Simulation summary

[GGA-PBEsol] AgCu2Sn2 [C2/m]: DOS within ~0.2 eV of E_F = 0.334 states/eV per atom
[GGA-PBEsol] rock-salt SnTe [Fm-3m]: shear modulus (VRH average) = 31.78 GPa, isotropic Young's modulus in the Voigt–Reuss–Hill (VRH) scheme = 78.30 GPa, elastic stiffness coefficient c11 = 141.5 GPa, elastic stiffness coefficient c12 = 2.23 GPa, elastic stiffness coefficient c44 = 17.62 GPa, Poisson's ratio from the Hill-averaged bulk and shear moduli = 0.232 [observed: shear modulus 20.8 GPa (isotropic average of measured elastic constants), Young's modulus 51.2 GPa (ultrasonic pulse echo), C11 109.3 GPa (cubic, 293 K), C12 7.5 GPa (298 K), C44 9.7 GPa (rock salt, 293 K), Poisson's ratio 0.267 (isotropic average of measured elastic constants)]
[r²SCAN] Na2CeYSe4 [C2/m], (010) surface, 4.2 Å film: VBM depth below vacuum = 4.04 eV
[BLYP] ordered W0.2Mo0.8 (100) surface [C2/m], 19.4 Å thick film: theoretical E_g = 0.00 eV
[GGA-PBEsol] VWN2 (100) surface [Imm2], 7.0 Å thick film: workfunction = 4.55 eV
[PBE+D3(BJ)] demicheleite-(Cl) (BiSCl), neutral vacant sulfur site, 24 atoms per supercell, pure elements as reference: defect formation energy = 1.74 eV
[PBE+D3(BJ)] wurtzite AlP [P63mc], (10-10) surface, 16.7 Å film (remark: doubtful: it includes the strain energy of another functional's geometry): specific surface energy = 1.08 J/m^2
[MACE-MPA-0 (machine-learned potential)] ordered ZnTe0.25Se0.75 [P-43m], neutral zinc-on-selenium antisite defect, 32 atoms per supercell, pure elements as reference: defect formation energy = 3.12 eV
[GGA-PBEsol] SiO2 [C2], neutral vacant oxygen site (site 2 of 5), 36 atoms/cell: average outward relaxation of the first-neighbor shell around the defect = -0.209 Å, largest atomic shift in the host crystal = 0.215 Å
[MACE-MPA-0 (machine-learned potential)] Sc2InAl3N6 [P31m], germanium substitutional on nitrogen (next to 3 Al and 1 In), 1-in-18 replacement: substitution energy E_sub = 4.16 eV
[PET-MAD-S 1.6 (machine-learned potential)] ordered Mg0.5Cd0.5Se (11-20) surface [P3m1], 6.5 Å thick film: specific surface energy = 0.45 J/m^2
[HSE06@PBE] BaCa2Sb2 (11-20) surface [P-3m1], 7.6 Å thick film: theoretical minimum direct energy gap = 1.629 eV
[HSE] CdHg2Se3 [P3m1]: theoretical widest DOS gap near the Fermi level E_F = 0.318 eV, theoretical E_LUMO − E_HOMO = 0.318 eV
[GGA-PBE] rock-salt BaS [Fm-3m], (110) surface, 8.9 Å film: VBM depth below vacuum = 3.76 eV [observed: BaS (cubic, Fm-3m): ionisation energy 4.9 eV (298 K, photoelectric threshold)]
[SevenNet-0 (machine-learned potential)] ordered MoAs0.5P0.5 (100) surface [Pmn2_1], 4.9 Å thick film: specific surface energy = 1.31 J/m^2
[DFT-LDA] tetragonal WSi2 (110) surface [I4/mmm], 11.3 Å thick film: nearest-neighbor distance averaged over all atoms = 2.520 Å, geometric slab thickness excluding atomic radii = 9.096 Å, separation of the closest pair of atoms = 2.480 Å
[GGA-PBE] LiSc2AuO4 [C2/m]: theoretical E_g = 2.76 eV
[GGA-PBEsol] PtCdPb (110) surface [F-43m], 11.5 Å thick film: specific surface energy = 0.83 J/m^2
[PBEsol+D3] KNO3-IV: theoretical minimum direct energy gap = 2.721 eV
[GGA-PBE] Al8P3As2Sb3 [P3m1], neutral arsenic-on-antimony antisite defect (site 1 of 3), 48 atoms per supercell, pure elements as reference: defect formation energy = -0.92 eV
[r²SCAN] LiMnAs [P4/nmm], (100) surface, 5.7 Å film (remark: not the ground state): workfunction = 3.36 eV
[r²SCAN] BaSrBiCl [P4/mmm], neutral H interstitial, 32-atom cell, from the pure elements (remark: doubtful): defect formation energy = 0.04 eV
[MACE-MPA-0 (machine-learned potential)] PdPt2Ni12 [C2/m]: transverse acoustic velocity v_T in polycrystalline form = 2.855 km s⁻¹, θ_D from the mean sound velocity = 414.2 K
[GGA-PBEsol] MgSO4 [Cmcm] (remark: doubtful): directionally averaged hole effective mass (harmonic mean) = 2.631 m₀